Calculated properties

Compound  Space group  System  Theory  Remark  Result  measured
hexagonal close-packed Tl  -  -  r2SCAN+rVV10  -  P-wave velocity 1.98 km s⁻¹; speed of sound (shear) 0.759 km s⁻¹; TD 81.3 K  longitudinal speed of sound 1630 m/s (hcp), transverse speed of sound 480 m/s, Debye temperature 100 K (hexagonal, mean characteristic temperature)
SnBaS2  P2_1/c  -  rev-vdW-DF2  -  volume per atom 29 Å³ per atom  volume 28.57 Å³/atom (diffraction)
alpha-TaBiO4  -  -  vdW-DF2  -  lattice parameter along the a axis 5.838 Å; lattice constant b 12.074 Å; c-axis length 5.112 Å  a = 5.638, b = 11.773, c = 4.961 Å (diffraction, on the paper's own axes)
TmPO4  I41/amd  -  HSE06  4f levels left out  theoretical band gap 8.1 eV  -
sphalerite ZnTe  -  -  vdW-DF-cx  -  volume per atom 28 Å³ per atom  volume 28.22 Å³/atom (diffraction)
Ba4NaSb3O12  Im-3m  -  r2SCANh  -  static dielectric constant κ 22  static permittivity 14.8 (cubic, at 1 MHz)
CsLaP4O12  P21  -  r2SCAN+D4  -  formation energy per atom -2.7 eV/atom  -
LuCd4O10B3  Cm  single point on the r2SCAN geometry  TASK  -  theoretical Eg^dir 3.94 eV  -
Sn3Zr5  P6_3/mcm  -  optB88-vdW  -  formation energy per atom -0.6 eV/atom  formation enthalpy -570 kJ/mol
Pd3Gd  Pm-3m  -  PBEsol  -  formation energy per atom -0.8 eV/atom  formation enthalpy -319 kJ/mol, or -0.826 eV/atom (powder, direct synthesis calorimetry)
EuCdGeSe4  Ama2  -  LAK  -  volume per atom 29 Å³ per atom  -
CsSbS2  P2_1/c  -  rVV10  -  lattice parameter along the a axis 7.681 Å; lattice constant b 9.742 Å; c-axis length 7.183 Å; unit cell parameter beta 101.49 degrees  a = 7.715, c = 7.059 Å (structure determination, on the paper's own axes)